According to SevenNet-0 (machine-learned potential), N1 Pt1 V3 (space group Pm-3m, cubic) has a lowest q = 0 optical phonon frequency ν_opt (minus sign if imaginary) of 69.88 cm^-1.
According to GGA-PBEsol, Nb1 O5 V1 (space group Ama2, orthorhombic) has an E_mix (ref. V2O5 and Nb2O5, both Cc) of -29.57 meV/atom.
At the r²SCAN level, Cd1 Li1 Na1 S2 Se2 Si1 (space group P1, triclinic) (remark: without LO-TO splitting) shows a top zone-centre optical mode of 516 cm^-1.
At the r²SCAN level, Ba2 Ir1 O6 Zn1 (space group Fm-3m, cubic) (remark: not the ground state) shows a formation enthalpy of -2.00 eV atom⁻¹.
At the GGA-PBEsol level, Cu1 Mo1 Zn2 (space group P4/mmm, tetragonal) shows a lowest q = 0 optical phonon frequency ν_opt (minus sign if imaginary) of 112.4 cm^-1.
According to TM, Ag2 Br6 Ru1 (space group R-3, rhombohedral) has a largest single-site spin moment (m_max) of 1.066 μB.
At the r²SCAN level, silver(I) selenide (space group P-3m1, trigonal) shows a density ρ of 7.930 g/cm3, a mean nearest-neighbour distance of 2.737 Å, a lattice parameter a of 4.258 Å, a c-axis lattice parameter of 3.930 Å and a mean distance d_avg of the 6 nearest atoms from the Ag site of 2.814 Å. Experimentally, Ag2Se (α, orthorhombic, P212121) has a density of 8.24 g/cm³ (X-ray).
At the MS0 level, Ag2 Hf1 Zn1 (space group Fm-3m, cubic) shows a formation enthalpy of -0.10 eV atom⁻¹.
According to HISS, Ag3 Pt1 (space group Pm-3m, cubic) (-1% [001] uniaxial strain) has a volume per atom of 16.8 A^3/atom.
At the rVV10 level, Hf1 Se3 Te1 Zr1 (space group P3m1, trigonal) (remark: without LO-TO splitting) shows a top zone-centre optical mode of 236 cm^-1.
At the r²SCAN level, C4 Ga1 Ta2 Ti1 (space group P2/m, monoclinic) shows an electronic DOS in a window of about ±0.2 eV centered on the Fermi energy of 0.205 states/eV per atom.
According to GGA-PBEsol, Al4 Ge4 Sc3 Y1 (space group Cm, monoclinic) has a bulk elastic modulus of 93 GPa.
At the GGA-PBEsol level, In4 Ir1 Rh1 Sr2 (space group Amm2, orthorhombic) shows an electronic DOS in a window of about ±0.2 eV centered on the Fermi energy of 0.498 states/eV per atom, an arithmetic mean of the Voigt and Reuss shear moduli of 25.77 GPa, a Young's modulus (Voigt–Reuss–Hill average) of 67.91 GPa, a VRH Poisson's ratio of 0.318, a polycrystalline P-wave velocity of 3.419 km/s and a shear sound speed (polycrystalline) of 1.767 km/s.
At the GGA-PBEsol level, ScZr4 (space group I4/m) (remark: without LO-TO splitting) shows a top zone-centre optical mode of 202 cm^-1.
According to EAM (force field), Ta2MoNi (space group P4/mmm) has an elastic tensor component C44 of 86.25 GPa, a VRH Poisson's ratio of 0.332, a polycrystalline P-wave velocity of 4.377 km/s, a shear sound speed (polycrystalline) of 2.196 km/s and a ΘD (elastic) of 294.2 K.
At the PET-OMat-S (machine-learned potential) level, Hg2 S1 Se1 (space group C2/m, monoclinic) shows a lowest q = 0 optical phonon frequency ν_opt (minus sign if imaginary) of -64.30 cm^-1.
According to GGA-PBEsol, MgZrRh (space group P4/nmm) has a formation enthalpy of -0.52 eV atom⁻¹.
At the LDA level, Ag1 Cd2 Ga1 S4 (space group I-42m, tetragonal) shows a harmonic mean of the directional hole effective masses of 0.322 m_0, an arithmetic mean of the Voigt and Reuss shear moduli of 20.41 GPa, a Young's modulus (Voigt–Reuss–Hill average) of 55.84 GPa, an elastic tensor component C11 of 87.42 GPa, an elastic tensor component C12 of 63.69 GPa and an elastic tensor component C13 of 62.07 GPa.
According to GGA-PBEsol, BaScCuTe3 (space group P21/m) has a bulk elastic modulus of 40 GPa.
According to PET-OMat-S (machine-learned potential), Fe1 Nb2 Pt1 Sn2 (space group I-42d, tetragonal) ((100)-plane biaxial strain: +3%, cell clamped out of plane) has a lowest q = 0 optical phonon frequency ν_opt (minus sign if imaginary) of 78.73 cm^-1.
At the PET-MAD-S 1.6 (machine-learned potential) level, Mg5ZnO6 (space group P4/mmm) (+2% biaxial strain in the (001) plane) shows an elastic strain energy of 7.249 meV/atom and a half-trace of the in-plane stress tensor (compression negative) of 5.901 GPa.
At the B1WC level, yttrium indium oxide (space group P63/mmc, hexagonal) shows a theoretical E_gap of 3.43 eV. Experiment gives YInO3 (P63cm) a band gap of 3.8 eV (powder, diffuse reflectance edge).
According to GGA-PBEsol, WIr2Ni (space group P4/mmm) has a formation enthalpy of -0.14 eV atom⁻¹.
According to HSE06+D3(BJ), Br4 Ga1 Hg1 (space group P-1, triclinic) (at 3 GPa) (remark: without LO-TO splitting) has a top zone-centre optical mode of 308 cm^-1.